Simulation summary

Within HSE06@PBE, the (1 1 1) facet of lead(II) fluoride (PbF2) (Fm-3m, cubic) (3.4-Å-thick slab) is found to have a computed direct band gap of 5.835 eV. In the lab, bulk PbF2 (Fm-3m) shows a band gap of 5.84 eV (298 K, reflectance). Mg6S3Te2Se (P31m, trigonal) was studied in SCAN, where its computed direct band gap equals 2.486 eV. Within DFT (r2SCAN), the corundum-type rhodium sesquioxide (0001) surface (7.0-Å-thick slab) is found to have a computed direct band gap of 0.594 eV. When bulk Rh2O3 (III, Pbca) is measured, the band gap is 1.2 eV. the wurtzite aluminium phosphide (10-10) surface (6.7-Å-thick slab) was studied in PBE0@PBE, where its computed direct band gap equals 3.602 eV. In the lab, bulk AlP (zincblende, F-43m) shows a smallest direct gap of 3.62 eV (298 K). AgNaH2F4 (C2/m, monoclinic) was studied in SCAN, where its computed direct band gap equals 2.796 eV. the ZnMgTe2 (1 1 0) surface (Pmc21, orthorhombic) (7.8-Å-thick slab) was studied in HSE06@PBE, where its computed direct band gap equals 2.857 eV. The (0 1 0) facet of calcium orthoplumbate (Ca2PbO4) (Pbam, orthorhombic) (14.6-Å-thick slab) was studied in DFT (r2SCAN), where its computed direct band gap equals 2.165 eV. Within HSE06@PBE, the GaAlAs2 (1 0 0) surface (P-4m2, tetragonal) (14.3-Å-thick slab) is found to have a computed direct band gap of 1.829 eV. Within PBE0@PBE, the tetragonal hafnia (1 0 0) surface (3.6-Å-thick slab) is found to have a computed direct band gap of 6.343 eV. In experiments on bulk HfO2 (monoclinic, P21/c), the smallest direct gap is 5.61 eV (powder, 300 K, diffuse reflectance). Within HSE06@PBE, a sheet of WSeS (C2/m) (2 layers) is found to have a computed direct band gap of 2.111 eV. Measurements on WSeS (alloy, P63/mmc) find an optical gap of 1.77 eV (1 layer, micro-photoluminescence peak). Within DFT-PBE, the (0 0 1) facet of magnesium metatitanate (MgTiO3) (C2/m, monoclinic) (6.4-Å-thick slab) is found to have a computed direct band gap of 3.080 eV. Measurements on bulk MgTiO3 (geikielite, R-3) find a band gap of 3.7 eV. Within hybrid DFT (HSE06), a sheet of BN (P-6m2) (3 layers) is found to have a computed direct band gap of 5.947 eV. Experimentally, BN (hexagonal (layered), P63/mmc) has a smallest direct gap of 6.42 eV (film, 300 K, photocurrent excitation spectroscopy).